First-principles data

- VMoC₂ (R3̄m, #166): DFT (PBEsol) volume per atom 9.5 Å3/atom
- ordered Zr₀.₅Ti₀.₅N (P4/mmm, #123): DFT (PBEsol) volume per atom 10.7 Å3/atom
- Nb2CN (R-3m): DFT (r2SCAN) volume per atom 11.1 Å3/atom
- ZrMo3N4 (P2/m): DFT (PBE) volume per atom 10.6 Å3/atom
- ordered Si₀.₅Sn₀.₅ (Pm3̄m, #221): PET-OMAD-S (machine-learned potential) volume per atom 20.5 Å3/atom
- GeZrSi₂O₈ (I4̄, #82): MACE-MPA-0 (machine-learned potential) volume per atom 9.9 Å3/atom
- SnO2 (C2): PET-OMAD-S (machine-learned potential) volume per atom 26.7 Å3/atom [expt.: SnO2 (P42/mnm): volume = 11.92 Å³/atom (diffraction)]
- NiCo₄Fe (P3m1, #156), (0001)-plane biaxial strain: +0.5%: EAM (force field) volume per atom 11.2 Å3/atom
- Ti₆ZrN₇ (R3̄m, #166): PET-OMAD-S (machine-learned potential) volume per atom 9.6 Å3/atom
- Al₃ScLa₂O₉ (Cmmm, #65): MACE-MPA-0 (machine-learned potential) volume per atom 10.6 Å3/atom
- HgPb₂Cl₆ (I4/mmm, #139): DFT (PBEsol) volume per atom 26.7 Å3/atom
- AuKSeO₆ (P312, #149), at p = 8 GPa: DFT (PBE) volume per atom 13.5 Å3/atom
- Al₂TaTi (P3m1, #156): EAM (force field) (remark: doubtful: it relaxed to a cell whose proportions differ from the given one's by over 8%) volume per atom 17.5 Å3/atom
- ZrMg₂O₄ (Imma, #74): DFT (PBEsol) volume per atom 11.8 Å3/atom
- 2H-CrSe₂, (0001)-plane biaxial strain: -1%: rev-vdW-DF2 volume per atom 18.5 Å3/atom
- In₂O (Pn3̄m, #224), at p = 2 GPa: PET-OMat-S (machine-learned potential) volume per atom 21.9 Å3/atom
- akimotoite (MgSiO₃) (R3̄, #148), at p = 2.5 GPa: PBE+D3 volume per atom 8.9 Å3/atom [expt.: MgSiO3 (R-3) at ambient pressure: volume = 8.75 Å³/atom (diffraction)]
- 2H-AgInO2 (P63/mmc), -2% biaxial strain in the (0001) plane: PET-OMAD-S+D3(BJ) (machine-learned potential) volume per atom 13.9 Å3/atom [expt.: unstrained AgInO2 (R-3m): volume = 14.63 Å³/atom (diffraction)]
- rock-salt AlN, at p = 10 GPa: PW91 volume per atom 8.2 Å3/atom [expt.: AlN (P63mc) at ambient pressure: volume = 10.43 Å³/atom (diffraction)]
- CaF2 (Fm-3m): DFT (PBE) volume per atom 14.0 Å3/atom [expt.: volume = 13.59 Å³/atom (diffraction)]
- InGaTe2 (I222): PET-MAD-S 1.6 (machine-learned potential) volume per atom 31.0 Å3/atom
- SiO₂ (Imma, #74): DFT (PBEsol) volume per atom 18.8 Å3/atom [expt.: SiO2 (P3221): volume = 12.56 Å³/atom (diffraction)]
- Cd3S2Se (P-3m1), +1.5% biaxial strain in the (10-10) plane: PET-OMat-S (machine-learned potential) volume per atom 22.2 Å3/atom
- gamma′-Ni₃Ga: r²SCAN+rVV10 volume per atom 11.0 Å3/atom
- ordered Mg₀.₅Cd₀.₅Se (P6₃mc, #186): DFT (PBE) volume per atom 28.3 Å3/atom
- TiCdSb₂ (R3m, #160): DFT (PBEsol) volume per atom 25.7 Å3/atom
- Sn₆Cu₅Au (C2/m, #12): DFT (PBEsol) volume per atom 19.1 Å3/atom
- TaSbO₅ (Cmcm, #63): CHGNet 0.3.0 (machine-learned potential) volume per atom 14.2 Å3/atom
- TaRu2N3 (P-6m2): PET-OMat-S (machine-learned potential) volume per atom 10.6 Å3/atom
- FeNi2Pt (Pmmm): PET-OMat-S (machine-learned potential) volume per atom 12.4 Å3/atom
- BiP₃Se₂Te₄ (Imm2, #44), at p = 2 GPa: PET-OMAD-S (machine-learned potential) volume per atom 23.6 Å3/atom
- Ta2NbN3 (Imm2), +1.2% biaxial strain in the (001) plane: DFT (r2SCAN) volume per atom 11.6 Å3/atom